DFT results

- Sr2HfRuO6 [P4/mcc]: SevenNet-0 (machine-learned potential) V/N 13.3 Å^3/atom
- MnPd [P-6m2]: DFT (PBEsol) (remark: not the ground state) V/N 14.5 Å^3/atom; vs experiment: MnPd (P4/mmm): volume = 14.84 Å³/atom (diffraction)